First-principles data

Crystal; Space group; System; experimental value; Method; Remark; Result
BaFe2C2; I4/mmm, tetragonal; -; -; RPA@r2SCAN; -; heat of formation 0.01 eV/atom
LaSb2O4I; P4/mmm, tetragonal; -; -; LDA; -; hole eff. mass (directional harmonic avg.) 0.718 m_e
Ta2RuAl; Immm; -; -; PBEsol+DMFT; -; "maximum long-time d-shell magnetic moment in the paramagnetic phase 0.091 Bohr magnetons; highest instantaneous on-site magnetic moment of the d electrons 1.480 Bohr magnetons; quasiparticle mass enhancement 1.053"
Y3HfCu2; P4/mmm, tetragonal; -; -; PET-OMat-S (machine-learned potential); -; compression modulus 67 GPa
B2NP; Pmn21, orthorhombic; -; -; LDA; -; "transverse sound velocity v_t of the polycrystalline aggregate 8.040 km/s; Θ_D (elastic) 1294 K"
TeAsCl; P63mc, hexagonal; +1.2% strain applied along the [1-100] axis; -; PET-MAD-S 1.6+D3(BJ) (machine-learned potential); -; "E_strain 0.619 meV/atom; uniaxial tensile stress (negative in compression) 0.636 GPa"
barium hexafluorostannate; R-3m, rhombohedral; -1% strain applied along the [11-20] axis; -; PBEsol; -; calculated electronic band gap 5.04 eV
CsKSb2SSe3; P1, triclinic; -2.25% equibiaxial strain in (001), other strain components zero; -; PBEsol; -; "frequency of the lowest Γ-point optical mode (negative values denote imaginary frequencies) 25.86 cm^-1; one-third of the trace of the high-frequency dielectric tensor 6.178; polarization-averaged long-wavelength refractive index 2.486"
La7Zn; Fm-3m, cubic; -; -; SevenNet-0 (machine-learned potential); -; "Voigt–Reuss–Hill shear modulus 3.75 GPa; Young's modulus (Voigt–Reuss–Hill average) 10.76 GPa; c11 32.89 GPa; c12 24.43 GPa; c44 3.46 GPa; polycrystalline Poisson's ratio ν (Hill average) 0.434"
NaGeH; P21/m, monoclinic; lattice parameters set to NaSnH values; -; r²SCAN; -; calculated electronic band gap 0.00 eV
Cs2PtS2; Immm, orthorhombic; -; -; r2SCAN+SOC; -; heat of formation -1.11 eV/atom
Na5InO4; C2/m, monoclinic; -; -; r²SCAN; -; highest zone-center phonon frequency of the computed cell 524.8 cm^-1
4H-Ag; P63/mmc; +2.4% uniaxial strain along [11-20], other dimensions held; -; HSE06; -; frequency of the lowest Γ-point optical mode (negative values denote imaginary frequencies) 42.13 cm^-1
SrTiN2; R-3m, rhombohedral; -; SrTiN2 (P4/nmm): band gap 1.63 eV (polycrystal, optical absorption edge); HSE06; -; calculated electronic band gap 0.63 eV
MgCdSSe; Pmm2, orthorhombic; -; -; r²SCAN; -; "lattice constant a 4.173 Å; b 4.193 Å; unit-cell edge length c 5.868 Å; crystal density 4.007 g/cm³; average distance from each atom to its closest neighbor 2.512 Å; shortest bond length from Mg to its first coordination sphere 2.464 Å"
InCuHgSiS4; I-4; on the lattice of AgCuHgSiS4; -; r²SCAN; without LO-TO splitting; maximum zone-center phonon frequency (no LO-TO splitting) 528 cm^-1
ordered Mg0.75Zn0.25O; R-3m, rhombohedral; -0.5% strain applied along the [0001] axis; -; r²SCAN; -; "E_strain 0.275 meV/atom; uniaxial tensile stress (negative in compression) -1.663 GPa"
YNiAl2; P4/mmm, tetragonal; -; -; PBEsol; -; cell volume per atom 17.3 Å³/atom
Pt3Au6ZnHg2; Cmm2, orthorhombic; +2% equibiaxial strain in (100), other strain components zero; -; PET-OMat-S (machine-learned potential); without LO-TO splitting; maximum zone-center phonon frequency (no LO-TO splitting) 161 cm^-1
Sc2BiS; C2/m, monoclinic; -; -; LDA; -; calculated electronic band gap 0.00 eV
HfTiSi2O8; C222, orthorhombic; -; -; r²SCAN; without LO-TO splitting; maximum zone-center phonon frequency (no LO-TO splitting) 912 cm^-1
CsAlSeS; Ama2, orthorhombic; -; -; r²SCAN; -; static ε_r 6.7
TaWTi; Amm2, orthorhombic; lattice parameters set to TaWMo values; -; HSE06; -; calculated electronic band gap 0.00 eV
LuO2; P-1, triclinic; lattice parameters set to LaO2 values; -; HSE06; -; calculated electronic band gap 0.00 eV
TiSnSe2Te2; C2/m; -; -; optB88-vdW; -; cell volume per atom 29.5 Å³/atom
K2HgSiSe4; I-42m, tetragonal; -2.4% strain applied along the [001] axis; -; HSE06; -; calculated electronic band gap 2.78 eV
Li2MgGeS2Se2; C2, monoclinic; -; -; PBEsol; doubtful; CBM effective mass 0.29 m_e
Mg3ZnS3Te; R3m, rhombohedral; -; -; r²SCAN; -; calculated minimum direct band gap 2.323 eV
Al2AsSbO8; Cmmm, orthorhombic; -; -; HSE06; -; heat of formation -2.08 eV/atom
ordered Ba2Sb0.5P0.5; P4/mmm, tetragonal; -; -; r²SCAN; -; ρλ figure of merit for c-axis transport 41.34 10⁻¹⁶ Ω m²
La6MnZnN2; I4/mmm, tetragonal; (110) biaxial strain, ε = -2.4%; -; HSE06; -; calculated electronic band gap 0.00 eV
GeSe2; P63mc; on the lattice of SnSe2; -; r2SCAN+rVV10; -; frequency of the lowest Γ-point optical mode (negative values denote imaginary frequencies) 11.23 cm^-1